Calculated properties

K2CoO3 (C2/m, #12) by r²SCAN → atomic volume 17.6 A^3/atom
SiSe (P2221, #17) by r2SCAN+rVV10 → mass density 3.73 g/cm3, energy above the lowest-energy combination of other phases 33 meV/atom, cohesive energy E_c 4.10 eV atom⁻¹
SOD-ZnO by r²SCAN → atomic volume 14.5 A^3/atom [experiment: ZnO (P63mc): volume = 11.90 Å³/atom (293 K, diffraction)]
Cs2Ag2CdAs2 (C2/m, #12) by r2SCAN+rVV10 → magnetic moment 0.00 μB/atom
Ba4FeNbO8 (P21/c, #14) by r2SCAN+U → bulk modulus B 80 GPa
Li5Hf3Ti4Te14 (P-3m1, #164) by r²SCAN (remark: the magnetic order is undecided) → magnetic moment 0.15 μB/atom
Ba2GeO3 (P21/m) by r²SCAN → atomic volume 19.2 A^3/atom
Sr2TiReO6 (I4/m) by r²SCAN → atomic volume 12.2 A^3/atom
MgNiAl5 (P4/mmm, #123) by r²SCAN → magnetic moment 0.00 μB/atom
Mg5Se3 (P4/nmm, #129) by PET-MAD, harmonic, on a structure that the potential relaxed and DFT didn't → minimum optical mode frequency at Γ from a machine-learning force field (MLFF, imaginary modes negative) 9 1/cm, ω_max(Γ) (MLIP, no LO-TO splitting) 282 1/cm, lowest phonon frequency at cell-doubling wavevectors from a machine-learning potential (negative if imaginary) -69 1/cm, frequency of the most unstable phonon mode with a machine-learned interatomic potential (negative, or 0 if all modes are stable) -69 1/cm, upper limit of the phonon spectrum predicted by an ML potential 342 1/cm
MgNiTi4N6 (C2/m, #12) by r²SCAN → mass density 4.87 g/cm3, energy above the lowest-energy combination of other phases 58 meV/atom, cohesive energy E_c 5.94 eV atom⁻¹, electronic density of states at the Fermi level N(E_F) 0.24 per eV per atom
MnAlZrO5 (Cc, #9) by r2SCAN+U (remark: the magnetic order is undecided) → maximum local moment m_max 3.36 Bohr magnetons, magnetic polarization J 0.54 T, energy change from FM to the most stable non-FM ordering 0.0 meV per magnetic atom
Ti4B2N (C2/m, #12) by PBEsol → enthalpy of formation -1.11 eV atom⁻¹
Th2MnFeCo2Si4 (P-4m2, #115) by r²SCAN (remark: the magnetic order is undecided) → magnetic moment 0.29 μB/atom
AgZnAlO3 (P21/m) by r²SCAN → mass density 6.04 g/cm3, cohesive energy E_c 4.70 eV atom⁻¹
NbRuWTe6 (P-62c, #190) by r2SCAN+rVV10 (remark: the magnetic order is undecided) → magnetic moment 0.00 μB/atom